Experimentally, TlI (Cmcm) has a volume of 38.86 Å³/atom (diffraction). PET-MAD-S 1.6 (machine-learned potential) gives TlI in Cmcm a volume of 40.1 A^3/atom.
PET-OMat-S (machine-learned potential) predicts that LuAP (LuAlO3) in No. 160 (ε_biax = -3% in the (0001) plane, all other strains zero) has an E_strain of 27.51 meV/atom and a mean biaxial stress (tension positive) of -13.86 GPa.
PBE predicts that Sr2RuSnO6 in I4/m (-2.4% uniaxial strain along [100]) (remark: not the ground state) has a volume of 13.1 A^3/atom.
rev-vdW-DF2 predicts that NbWMo2S8 in Pmm2 (-2% uniaxial strain along [010]) has a longest Nb–X distance (X = first-shell neighbor) of 2.453 angstrom and an avg. transverse strain ε_T of 0.090 %.
PET-OMat-S (machine-learned potential) gives ordered Sc0.8In0.2N in No. 12 (+2% [100] uniaxial strain) a volume of 12.0 A^3/atom.
Experimentally, unstrained SnTe (rock salt, Fm-3m) has a density of 6.44 g/cm³ (300 K). rev-vdW-DF2 predicts that tin telluride (SnTe) in No. 63 (-1.5% [100] uniaxial strain) has a lattice parameter a of 4.442 angstrom, a cell length b of 12.39 angstrom, a unit-cell edge length c of 4.610 angstrom, a density of 6.448 g cm⁻³, a mean NN distance of 2.948 angstrom and a shortest center-to-vertex distance in the Te coordination polyhedron of 2.948 angstrom.
HSE06@PBE gives CdZnW2O8 in No. 3 (+3% shear deformation between [001] and [010]) a calculated energy gap of 4.71 eV.
PBEsol predicts that Ge2OF5 in No. 12 has a formation energy of -2.21 eV atom⁻¹.
Experimentally, HgS (F-43m) has a volume of 25.05 Å³/atom (diffraction). PBEsol predicts that mercury sulfide (HgS) in No. 186 has a volume of 25.6 A^3/atom.
MACE-MPA-0 (machine-learned potential) gives LaScSi2O7 in No. 5 a formation energy of -3.35 eV atom⁻¹.
PET-OMAD-S (machine-learned potential) predicts that SnZrGe2 in No. 156 has a formation energy of -0.09 eV atom⁻¹.
Experiment gives ThSi (Pnma) a formation enthalpy of -30.6 kcal/mol (298 K). optB88-vdW gives ThSi in P63/mmc (started as wurtzite) (remark: doubtful: it includes the strain energy of another functional's geometry) a formation energy of -0.19 eV atom⁻¹.
LDA gives MoVS4 in P-3m1 (+1% uniaxial strain along [1-100]) a magnetization M of 0.08 μB/atom.
SevenNet-l3i5 (machine-learned potential) predicts that Ti4Co5Pt in No. 123 (under biaxial strain of +2% in the (001) plane) has a volume of 13.5 A^3/atom.
B3LYP gives kesterite-type CZTS a calculated energy gap of 1.51 eV.
mBJ gives HfZrTi2Se8 in No. 6 a calculated direct gap E_g,dir of 0.779 eV.
PBE gives gahnite (zinc aluminate) (remark: doubtful: the differences between the cells may be largely numerical noise or rounding) a conduction-band effective mass of 0.34 m_0.
In experiments on Ca (Fm-3m), the shear modulus is 7.9 GPa (α (A1), 298 K), the Young's modulus is 19.6 GPa (α (fcc)), the C11 is 22.8 GPa (single crystal) and the C12 is 16 GPa (single crystal). RPBE gives α-calcium an average DOS within approximately ±0.2 eV of the Fermi level of 1.194 states/eV per atom, a Fermi-surface average of v_F of 4.563 10⁵ m/s, a VRH shear modulus G of 8.91 GPa, a modulus of elasticity (Hill average) of 23.70 GPa, an elastic tensor component C11 of 26.73 GPa and an elastic tensor component C12 of 21.61 GPa.
HSE06 gives WMoSe3Te in P3m1 a calculated energy gap of 1.09 eV.
PBE gives ScAl3C3 in No. 194 a formation energy of -0.41 eV atom⁻¹.
revTPSS gives Pb2HfNbO6 in No. 123 (P4/mmm ordering, 33% unlike pairs) an average DOS within approximately ±0.4 eV of the Fermi level of 0.334 states/eV per atom.
GFN1-xTB (tight binding) predicts that MoSSe in No. 187 (under biaxial strain of -1.5% in the (0001) plane) (remark: doubtful: it relaxed to a cell whose proportions differ from the given one's by over 8%) has a conduction-band effective mass of 0.84 m_0.
WC gives a two-dimensional structure of Bi2Te2Se a hole conductivity effective mass (directional harmonic mean) of 0.325 m_0.
PBE+D3(BJ) predicts that SrBiS2F in No. 129 has a formation energy of -1.92 eV atom⁻¹.